CdFe2SiP (space group I4mm)
functional: HSE06
mean atomic volume: 13 Å^3/atom

Pd4AuGaP (space group P4/mmm)
functional: PET-OMat-S (machine-learned potential)
Voigt–Reuss–Hill shear modulus: 49.58 GPa
Hill-averaged Young's modulus: 134.0 GPa
elastic constant C11: 201.2 GPa
elastic constant C12: 147.9 GPa
elastic constant C13: 104.3 GPa
elastic constant C33: 240.2 GPa

cotunnite-type PbBr2 (space group Pnma)
functional: r²SCAN
mean atomic volume: 31 Å^3/atom
lab value: volume 30.34 Å³/atom (diffraction)

NaH2N (space group Pmmn)
functional: DD-RSH-CAM
calculated band gap: 5.6 eV

AuCu5In2 (space group I4/mmm)
functional: MACE-MPA-0 (machine-learned potential)
Voigt–Reuss–Hill shear modulus: 36.74 GPa
Hill-averaged Young's modulus: 99.29 GPa
elastic constant C11: 162.6 GPa
elastic constant C12: 74.86 GPa
elastic constant C13: 98.10 GPa
elastic constant C33: 132.8 GPa

MgPbS2 (space group P63mc)
functional: r2SCAN+rVV10
mean atomic volume: 25 Å^3/atom

In6As2SeS3 (space group C2)
functional: PBEsol
density of states within about 0.4 eV of the Fermi energy: 0.272 states/eV per atom
Voigt–Reuss–Hill shear modulus: 32.98 GPa
Hill-averaged Young's modulus: 85.10 GPa
maximum phonon frequency at Γ (simulation cell): 207.4 cm-1
ν_VRH: 0.290
speed of sound (longitudinal, polycrystalline): 4.215 km s⁻¹

Hg2MoWO8 (space group C2)
functional: PBEsol
transverse wave speed cT in a polycrystalline solid: 1.996 km s⁻¹
ΘD (elastic): 278.4 K
hole conductivity effective mass (directional harmonic mean): 1.540 m0

Ti3Fe2Ni (space group P4/mmm)
functional: PBEsol
mean atomic volume: 13 Å^3/atom

Sr2NaO2Br (space group R-3m)
functional: SevenNet-l3i5 (machine-learned potential)
K0: 42 GPa

SrCuPF (space group P4/nmm), same cell size and shape as SrCuAsF
functional: r²SCAN
mean nearest-neighbour distance: 2.438 Å
average P-site bond length (4 nearest neighbors): 2.371 Å

Ni4LiSb (space group C2/m)
functional: HSE06
remark: doubtful: the k-mesh, or the interpolation on it, may be too coarse
density of states within about 0.2 eV of the Fermi energy: 0.488 states/eV per atom

Ag2GeSe2Te (space group Imm2)
functional: optB88-vdW
density of states within about 0.2 eV of the Fermi energy: 0.081 states/eV per atom

MoRh2Al3 (space group P4/mmm)
functional: LDA
density of states within about 0.2 eV of the Fermi energy: 0.693 states/eV per atom

CdZn2O3 (space group P63mc), same cell size and shape as MgZn2O3
functional: r2SCAN+D4
calculated minimum direct energy gap: 0.545 eV

ScInAl2N4 (space group C2/m)
functional: optB88-vdW
remark: doubtful: it includes the strain energy of another functional's geometry
heat of formation: -1.3 eV per atom

Rb2HgSe2 (space group I4/mmm)
functional: r²SCAN
lowest zone-center optical phonon frequency (negative if imaginary): 11.68 cm-1

PbMoF6 (space group R-3)
functional: PBEsol
density of states within about 0.2 eV of the Fermi energy: 0.962 states/eV per atom
spin polarisation in the vicinity of the Fermi level: 100 %
Voigt–Reuss–Hill shear modulus: 6.55 GPa
Hill-averaged Young's modulus: 13.39 GPa
elastic constant C11: 11.89 GPa
elastic constant C12: -4.87 GPa

NiAs-type SnCu (space group P63/mmc)
functional: optB88-vdW
lowest zone-center optical phonon frequency (negative if imaginary): 94.36 cm-1

Zn2TiGeO6 (space group R3)
functional: BEEF-vdW
electron band mass: 1.52 m0

Si3GeSn2 (space group P3m1)
functional: PET-OMat-S (machine-learned potential)
heat of formation: 0.1 eV per atom

wurtzite InP (space group P63mc), -2.4% uniaxial strain along [11-20]
functional: HSE06
calculated band gap: 1.4 eV
lab value: InP (P63mc): band gap 1.42 eV (nanostructure, 300 K, photoluminescence)

WMo2Se2Te4 (space group P3m1), +2% biaxial strain in the (0001) plane, other dimensions held
functional: r2SCAN+rVV10
E_strained − E_unstrained: 10.58 meV/atom
average in-plane normal stress (+ tensile, − compressive): 3.310 GPa

InAl4N5 (space group I-4)
functional: r²SCAN
heat of formation: -1.3 eV per atom

D019 WCo3 (space group P63/mmc), -3% biaxial (0001) strain at constant perpendicular cell length
functional: r²SCAN
density of states within about 0.2 eV of the Fermi energy: 0.599 states/eV per atom
spin polarisation in the vicinity of the Fermi level: 16.40 %
max. atomic spin moment ms: 0.650 μB
E_strained − E_unstrained: 50.73 meV/atom
average in-plane normal stress (+ tensile, − compressive): -25.81 GPa

GaAl2P3 (space group P3m1), pressurized to 1.5 GPa
functional: PBEsol
mean atomic volume: 20 Å^3/atom

CsRbI2 (space group P4/mmm)
functional: PET-MAD-S 1.6+D3(BJ) (machine-learned potential)
elastic constant C44: 7.09 GPa
ν_VRH: 0.234
speed of sound (longitudinal, polycrystalline): 2.406 km s⁻¹
transverse wave speed cT in a polycrystalline solid: 1.418 km s⁻¹
ΘD (elastic): 132.1 K

ScZrCoZn (space group P4mm)
functional: r²SCAN
mean atomic volume: 17 Å^3/atom

Na2In4ICl5 (space group C2/m)
functional: r²SCAN
mass per unit volume: 3.760 g/cc
mean nearest-neighbour distance: 2.942 Å
a: 7.347 Å
b: 14.22 Å
c: 7.367 Å
cell angle beta (conventional cell): 111.7 °

ScAl (space group P21/m)
functional: SG4
mean atomic volume: 20 Å^3/atom

ZrTa2Rh9 (space group P-3m1), +1% [11-20] uniaxial strain
functional: HSE03
density of states within about 0.4 eV of the Fermi energy: 0.460 states/eV per atom
E_strained − E_unstrained: 1.795 meV/atom
uniaxial tensile stress (negative in compression): 3.989 GPa

BaSrPtGa (space group R3m), pressurized to 2 GPa
functional: HSE06
remark: without LO-TO splitting
highest phonon wavenumber at q = 0 (without LO–TO splitting): 189 cm-1